When Sr2ZnSn2OS6 (P-42_1m) is calculated with r2SCANh, the theoretical band gap is 3.18 eV. Measurements on Sr2ZnSn2OS6 (P-421m) find a band gap of 3.52 eV.
When ErAu (Pm-3m) is calculated with HSE06+D3, the volume is 21.2 Å³/atom. Experimentally, it has a volume of 22.08 Å³/atom (diffraction).
We ran rVV10 on Nb5Si3 (I4/mcm) and found that its formation energy is -0.61 eV/atom. Measurements on it find a formation enthalpy of -486 kJ/mol (298 K).
When LaVI5O16 (P2_1/c) is calculated with r2SCAN+rVV10, the volume is 15.0 Å³/atom. Experimentally, LaVI5O16 (P21/c) has a volume of 15.52 Å³/atom (293 K, diffraction).
We ran BLYP on K2Hg3Sn2S8 (Aea2) and found that its theoretical band gap is 1.39 eV. As measured, K2Hg3Sn2S8 (Aea2) has a band gap of 2.39 eV (α, orthorhombic).
When MnAl2O4 spinel (Fd-3m) is calculated with r2SCAN+rVV10, the bulk modulus is 203 GPa. Experimentally, MnAl2O4 (Fd-3m) has a bulk modulus of 200 GPa (single crystal, Brillouin scattering).
When ErAu2 (I4/mmm) is calculated with DFT-PBE, the lattice constant a is 3.717 Å and the lattice constant c is 9.010 Å. Experimentally, ErAu2 (I4/mmm) has a = 3.665, c = 8.932 Å (CaC2 type).
We ran HSE06 with spin-orbit coupling on wolframite-type MgWO4 (at the r2SCAN geometry) and found that its theoretical band gap is 4.87 eV. Measurements on it find a band gap of 4.06 eV (wolframite, direct, optical absorption).
When KSbSe2 (P-1) is calculated with r2SCAN+rVV10, the cohesive energy is 3.09 eV per atom.
We ran optB86b-vdW on Bi2MnTe4 (R-3m) and found that its elastic constant C33 is 40.3 GPa, its elastic constant C44 is 23.5 GPa and its elastic constant C66 is 22.2 GPa.
We ran HSEsol on chalcopyrite-type ZnSnSb2 and found that its volume is 30.6 Å³/atom.
When GdIr2 (Fd-3m) is calculated with DFT-r2SCAN, the formation energy is -0.82 eV/atom. Experiment gives it a formation enthalpy of -210 kJ/mol (powder, direct synthesis calorimetry).
When L21 Ni2TiIn is calculated with AM05, the lattice constant a is 6.033 Å. In the lab, Ni2TiIn (Fm-3m) shows a = 6.098 Å (X-ray diffraction).
When tetragonal U3Si is calculated with r2SCAN0, the magnetic moment is 0.91 μB/atom.
We ran r2SCAN+rVV10, corrected for spin-orbit coupling on Bi2Mo2O9 (P2_1/c) and found that its formation energy is -1.81 eV/atom.
When GaN is calculated with r2SCAN, harmonic (remark: without LO-TO splitting), the highest zone-center phonon is 696 cm-1. In experiments on it, the highest zone-centre phonon is 692 cm⁻¹ (300 K, inelastic x-ray scattering).